Compound; Symmetry; expt.; Method; V/N [A^3/atom]
GeRh₃; #221; -; r2SCAN+rVV10; 13.7
tripotassium orthovanadate; #173; K3VO4 (I-42m): volume = 17.82 Å³/atom (diffraction); DFT (r2SCAN); 22.5